| compound | symmetry | case | functional | remark | result | lab value |
|---|---|---|---|---|---|---|
| Ag1 Cr4 Hg1 Se8 | F-43m, No. 216 | - | PBEsol+DMFT | - | computed band gap 0.00 eV | - |
| ordered PuSe0.25S0.75 | Pm-3m, No. 221 | (001) in-plane biaxial strain of +0.8% | PBEsol+SOC | - | electronic DOS in a window of about ±0.2 eV centered on the Fermi energy 3.037 states/eV per atom; largest atomic spin magnetic moment 4.784 μ_B; maximum absolute site-resolved orbital moment m_orb 2.170 μ_B | - |
| Al1 In5 P6 | Pm, No. 6 | (010) in-plane biaxial strain of +1.5% | GGA-PBEsol | - | electron effective mass 0.07 m₀ | - |
| Sb1 Te1 U1 | P4/nmm, No. 129 | - | HSE03 | - | total magnetic moment per atom 0.90 Bohr magnetons per atom | saturation moment per atom 0.6433 μB (2 K, vibrating-sample magnetometry) |
| CaZnSSe | P63mc | - | HSE | - | formation energy per atom -1.39 eV/atom | - |
| Sr2BiI | P4/mmm | P2/m order with 67% unlike pairs | GGA-PBEsol | - | computed band gap 0.00 eV | - |
| Cr5 Re1 | Cmmm, No. 65 | - | LDA | - | formation energy per atom 0.03 eV/atom | - |
| Ir3 Mn1 | Cmcm, No. 63 | - | r²SCAN | - | total magnetic moment per atom 0.00 Bohr magnetons per atom | - |
| Ga1 Pd8 Ru2 | C2/m, No. 12 | - | GGA-PBEsol | - | average volume per atom 14.2 Å3/atom | - |
| ferroelectric LiTaO3 | R3c, No. 161 | uniaxial [1-100] strain of -1% | TASK | - | hole effective mass (harmonic mean over directions) 2.354 m₀ | - |
| Ga1 Ru4 Sc2 Zn1 | P4/mmm, No. 123 | - | AM05 | doubtful: it includes the strain energy of another functional's geometry | formation energy per atom -0.28 eV/atom | - |
| Cu2 Ir1 Mo4 Rh1 | P4/mmm, No. 123 | - | PET-MAD-S 1.6 (machine-learned potential) | - | average volume per atom 14.1 Å3/atom | - |
| Mn1 Ni2 | Cmcm, No. 63 | - | MACE-MPA-0 (machine-learned potential) | not the ground state; without LO-TO splitting | ω_max(Γ) 251 1/cm | - |
| ordered Mg2Zn0.5Hg0.5As2 | P3m1, No. 156 | under uniaxial strain of -4.5% in the [0001] direction, other dimensions fixed | HSEsol | - | computed minimum vertical band gap 0.847 eV; median energy of optical transitions 3.844 eV | - |
| ordered TiMo0.5W0.5PtAl5 | Fmm2, No. 42 | under 5 GPa pressure | vdW-DF2 | - | electronic DOS in a window of about ±0.4 eV centered on the Fermi energy 0.550 states/eV per atom | - |
| MgLa3Ru | Pm-3m | -0.5% biaxial strain in the (001) plane | MS1 | - | computed band gap 0.00 eV | - |